With HSE12, we obtain for AgRu7 (P4/mmm) a lowest optical phonon frequency at Γ (imaginary shown as negative) of 72.44 cm⁻¹.
Calculations on InAlN2 (P-4m2) with PBEsol+D3 yield a cell volume per atom of 12.8 A^3/atom.
With DFT (r2SCAN), we obtain for Mg2CdTe2Se (Cmc21) a direction-averaged optical dielectric constant of 5.365 and an isotropically averaged refractive index n(λ → ∞) of 2.316.
Calculations on 8H-ZnS (P63mc) (ε_biax = +0.8% in the (11-20) plane) with DD-RSH-CAM yield a computed smallest valence-to-conduction band gap at the same k-point of 3.971 eV. Measurements on unstrained ZnS (8H, P63mc) find a band gap of 3.83 eV.
Calculations on Cd5Se3Te2 (R3m) (-1.5% uniaxial strain along [0001]) with DFT (r2SCAN) yield a computed smallest valence-to-conduction band gap at the same k-point of 0.647 eV. In experiments on CdSe0.6Te0.4 (hexagonal, P63mc), the band gap is 1.55 eV (film, optical absorption).
Calculations on chalcopyrite ZnSnP2 (I-42d) (+0.8% [001] uniaxial strain) with DFT (LDA) yield a cell volume per atom of 21.7 A^3/atom.
With DFT (r2SCAN), we obtain for MoCu (P21/m) (at the lattice parameters of MoAg) an electronic density of states near the Fermi level (within about 0.2 eV) of 0.556 states/eV per atom, an orientationally averaged unscreened plasma frequency of 4.840 eV and a (ρλ)_avg over directions of 11.45 10⁻¹⁶ Ω m².
Calculations on Sc2SeTe2 (R-3m) (+0.75% shear strain between [1-100] and [11-20]) with r2SCAN+rVV10 yield a computed Eg of 0.41 eV.
Calculations on TaVO5 (P-1) with DFT (r2SCAN) yield a highest Gamma-point phonon wavenumber of the calculated cell of 958.1 cm⁻¹ and a Ta2O5–V2O5 mixing energy (C2/c endmembers as reference) of 22.38 meV per atom.
Calculations on MgIn2ZrN4 (I-42m) with r2SCAN+D3(BJ)-ATM yield a cell volume per atom of 14.8 A^3/atom.
Calculations on Ca4Al6O13 (I-43m) with HSE12s (remark: without LO-TO splitting) yield a maximum zone-center phonon frequency (no LO-TO splitting) of 889 cm⁻¹.
With SevenNet-0 (machine-learned potential), we obtain for In2Al5P3As4 (R3m) a formation energy per atom of -0.44 eV/atom.
Calculations on Mg2Cd2Zn2Se5S (C2) with hybrid DFT (HSE06) yield a computed Eg of 2.38 eV.
With DFT-PBEsol, we obtain for YZrZn2 (P4/mmm) an electron-phonon resistivity at 300 K of 60.9 micro-ohm cm.
With BEEF-vdW, we obtain for NiAgIn2 (P-3m1) a cell volume per atom of 21.5 A^3/atom.
With HSEsol, we obtain for MgZr2C (R-3m) (at the lattice parameters of MgTi2C) a computed Eg of 0.00 eV.
Calculations on Fe2Co (I4/mmm) with MACE-MPA-0 (machine-learned potential) (remark: without LO-TO splitting) yield a maximum zone-center phonon frequency (no LO-TO splitting) of 279 cm⁻¹.
Calculations on CaY2TiO6 (R3) (at the lattice parameters of CaIn2TiO6) with r2SCAN+D3(BJ)-ATM yield a computed Eg of 4.17 eV.
Calculations on TiMo3CN (Imm2) with DFT (r2SCAN) yield a lattice parameter along the a axis of 4.248 angstrom, a cell length b of 4.276 angstrom, a c-axis length of 7.992 angstrom, a mass density of 8.275 g cm⁻³ and an average nearest-neighbour interatomic distance of 2.086 angstrom.
With DFT (r2SCAN), we obtain for CaNi2B2 (C2/c) an electron-phonon resistivity at 300 K of 30.1 micro-ohm cm.
Calculations on CoCu4Sn (F-43m) with DFT-PBEsol (remark: not the ground state) yield a formation energy per atom of 0.17 eV/atom.
With DFT (r2SCAN), we obtain for K3RbGe2As4 (Cm) a distance from rubidium to the closest atom in its first coordination shell of 3.482 angstrom and a maximum distance from Rb to its first-shell neighbors of 3.650 angstrom.
With PET-OMat-S (machine-learned potential), we obtain for YScInN3 (Imm2) a VRH shear modulus G of 94.06 GPa, a Young's modulus (Voigt–Reuss–Hill average) of 236.2 GPa, a Hill-averaged Poisson ratio of 0.256, a speed of sound (longitudinal, polycrystalline) of 6.841 km s⁻¹, a transverse sound velocity vt of the polycrystalline aggregate of 3.918 km s⁻¹ and a Debye temperature ΘD from the average sound velocity of 549.3 K.
With DFT (r2SCAN), we obtain for InBN2 (P-4m2) (remark: doubtful: two programs disagree under PBEsol) a lattice thermal conductivity κL along c at 300 K of 22.80 W/mK.
With GW (G0W0@r2SCAN), we obtain for Ag2HgGeS4 (I-42m) a computed Eg of 1.10 eV.
Calculations on SrRu2As2 (I4/mmm) with DFT-PBEsol yield an electronic density of states near the Fermi level (within about 0.2 eV) of 0.341 states/eV per atom, an orientationally averaged unscreened plasma frequency of 3.461 eV, an in-plane Drude plasma frequency of 3.219 eV, a c-axis Drude plasma frequency of 3.899 eV, a (ρλ)_avg over directions of 21.91 10⁻¹⁶ Ω m² and a ρ0λ within the basal plane of 24.39 10⁻¹⁶ Ω m².
Calculations on TiFeCoSi (F-43m) with BEEF-vdW yield a formation energy per atom of -0.64 eV/atom.
Calculations on Cs2Rb2KNa3S4 (Fmm2) with DFT (r2SCAN) yield a mass density of 3.034 g cm⁻³, an average nearest-neighbour interatomic distance of 3.052 angstrom, a lattice parameter along the a axis of 9.719 angstrom, a cell length b of 9.737 angstrom, a c-axis length of 15.57 angstrom and a mean interatomic distance between sodium and its 4 nearest neighbouring atoms of 2.876 angstrom.
With PET-OMat-S (machine-learned potential), we obtain for Rb2AuBi (Cmcm) a formation energy per atom of -0.42 eV/atom.
With DFT (r2SCAN), we obtain for MoAl (P4/mmm) a lowest optical phonon frequency at Γ (imaginary shown as negative) of 205.0 cm⁻¹.
With DFT (r2SCAN), we obtain for Al2CO (R-3m) an electron effective mass m* of 0.30 m_0.
With hybrid DFT (HSE06), we obtain for Sc2InGaN4 (R3m) a computed Eg of 2.12 eV.